DFT results

K2LiP2Sc (space group Ibam) / HSEsol / E_f -0.90 eV per atom
B2 NiSi (space group Pm-3m) / r2SCAN meta-GGA / crystal density 6.57 g cm⁻³ / energy relative to competing phases 239 meV atom⁻¹ / cohesive energy Ec 4.90 eV per atom / density of states at the Fermi level 0.21 per eV per atom [lab value: NiSi (orthorhombic, Pnma): density = 5.92 g/cm³ (theoretical density)]
AsLiMn (space group P4/nmm) / DFT (PBE) / maximum local magnetic moment 3.54 μ_B / magnetic polarization J 0.00 T / energy change from FM to the most stable non-FM ordering -468 meV per magnetic atom [lab value: ordered moment = 3.72 μB (for Mn, at 1.6 K, by neutron diffraction, on a powder)]
F2NaO2Ru (space group I41md) / r2SCAN meta-GGA / max. AM spin splitting 0.88 eV / average altermagnetic (AM) splitting of opposite-spin bands 0.151 eV / stabilization energy of the best altermagnetic state over the best non-altermagnetic state 177.9 meV per magnetic atom
Co2FeSb2Ti2 (space group P-4m2) / r2SCAN meta-GGA / net spin moment 0.32 μB per atom
FeO6ScY2 (space group R3) / r2SCAN+U / maximum local magnetic moment 3.99 μ_B / magnetic polarization J 0.00 T / energy change from FM to the most stable non-FM ordering -1.9 meV per magnetic atom
CrMnS2 (space group C2/m) / HSE06 hybrid DFT / theoretical Eg 1.67 eV
orthorhombic CaO3V (space group Pnma) / r2SCAN meta-GGA / transport spin polarization for the optimal current direction 0.0 % / max. AM spin splitting 0.00 eV / average altermagnetic (AM) splitting of opposite-spin bands 0.000 eV / stabilization energy of the best altermagnetic state over the best non-altermagnetic state -49.9 meV per magnetic atom